At the GFN1-xTB (tight binding) level, face-centered cubic W shows a mean atomic volume of 16.9 Å^3/atom. In experiments on W (Im-3m), the volume is 15.85 Å³/atom (diffraction).